DFT results

SrPr4Pt5 (space group Cmcm, orthorhombic) by DFT (r2SCAN) -> current spin polarization (I_maj − I_min)/(I_maj + I_min) 0.0 %, plasma frequency anisotropy (ω_p,max − ω_p,min) 3.09 eV
PtGe2O6 (space group P-31m, trigonal), temperature: 300, grain: 20 by Boltzmann equation in r2SCAN -> mean κ_lat at T = 300 K obtained by solving the phonon Boltzmann equation with r2SCAN force constants 49.61 W/mK, κ_L (r2SCAN, T = 300 K, grain size 20 nm) 10.8 W/mK
Mg3Ti5C2O4 (space group R-3m, rhombohedral) by DFT (r2SCAN) -> formation energy per atom -1.96 eV per atom
Cs2AgScCl6 (space group Fm-3m, cubic) by the Bethe-Salpeter equation (on r2SCAN's bands) -> lowest singlet exciton binding energy from the Bethe–Salpeter equation 0.991 eV, energy separation from S_1 to the first bright excitonic state 40 meV, total oscillator strength density of the lowest-lying bright exciton 0.71 per nm³, singlet–triplet energy gap ΔE_ST 213.1 meV
Na3AgO2 (space group Ibam, orthorhombic), temperature: 300 by Boltzmann equation in PET-MAD, on a structure that the potential relaxed and DFT didn't -> coherence (tunnelling) conductivity normalised to total κ_L at 300 K (BTE, MLIP force constants) 7 %, MLIP-BTE ratio of four-phonon to total scattering for heat-conducting modes at T = 300 K 8 %, phonon mean free path at 50% cumulative lattice thermal conductivity at 300 K (BTE, machine-learning potential) 22.7 nm
ZrIrSi (space group Pnma, orthorhombic) by DFT (r2SCAN) -> average volume per atom 16.0 Å^3/atom
BaSi2Se5 (space group Pnma, orthorhombic) by r2SCAN+rVV10 with independent particles and HSE06's gap -> spread of the absorption onset energy E_onset between polarisations 0.29 eV, abs. coeff. (589 nm) 0.00 per μm
ScTa4C3 (space group R-3m, rhombohedral) by DFT (PBEsol) -> formation energy per atom -0.67 eV per atom
Pb2HgBr6 (space group C2/m, monoclinic) by optB86b-vdW -> volumetric mass density 6.03 g/cm3, decomposition energy (negative if stable) 33 meV atom⁻¹
LiMgPtGe (space group F-43m, cubic), wavelength: 633, thickness: 10 by DFT (PBEsol) -> smallest principal value of ħω_p 6.26 eV, photon-energy span of the optically clear window above the lowest-lying plasmon mode 0.00 eV, reflectance R at λ = 633 nm 22 %, localized surface plasmon resonance quality factor −ε_1/ε_2 at 633 nm 0.00, lightness in CIE L*a*b* colour space 58, a* (CIE 1976 L*a*b*) -4
LaYB4C4 (space group P4/m, tetragonal) by PBEsol, Reuss's bound at 300 K -> PBEsol Reuss bulk modulus K_R at 300 K 150.7 GPa
BiBeHBO4(OH) (space group Cc, monoclinic) by r2SCAN+rVV10 -> formation energy per atom -1.92 eV per atom
Th4Si3Te2 (space group P-3m1) by DFT (r2SCAN) -> incompressibility 82 GPa
K4RhPdC4 (space group P-3m1, trigonal) by r2SCAN+rVV10 -> average volume per atom 23.7 Å^3/atom
SiOS (space group Cmc2_1, orthorhombic) by DFT (r2SCAN) -> magnetization M 0.00 μB/atom
CsSnVO4 (space group P6_3mc, hexagonal) by r2SCAN+rVV10 -> formation energy per atom -2.23 eV per atom
PuMgRh2 (space group Fm-3m) by DFT (r2SCAN) -> formation energy per atom -0.58 eV per atom
CdAlSbSe (space group Pmn2_1, orthorhombic) by r2SCAN+rVV10 -> magnetization M 0.00 μB/atom
Rb2LuSi4O10F (space group P2_1/m, monoclinic) by r2SCAN, at 300 K with vibrations -> equilibrium volume at 300 K (r2SCAN + phonons) 15.46 Å^3/atom; vs experimental value: volume 15.16 Å³/atom (298 K, diffraction)
pseudowollastonite-type SrGeO3 (space group C2/c) by DFT (r2SCAN) -> volumetric mass density 4.33 g/cm3, decomposition energy (negative if stable) -35 meV atom⁻¹, crystal binding energy relative to isolated atoms 5.36 eV per atom; vs experimental value: SrGeO3 (triclinic, P-1): density 4.47 g/cm³ (direct density measurement)
W2Os2Al11 (space group P-1) by DFT (r2SCAN) -> average volume per atom 15.3 Å^3/atom
Pb2TeSe (space group R-3m, rhombohedral) by DFT-LDA -> average volume per atom 29.9 Å^3/atom
Lu2NiPd (space group P4/mmm, tetragonal) by DFT (r2SCAN) -> average volume per atom 18.8 Å^3/atom
Cs2GaSbCl6 (space group Fm-3m) by r2SCAN+rVV10 -> formation energy per atom -1.59 eV per atom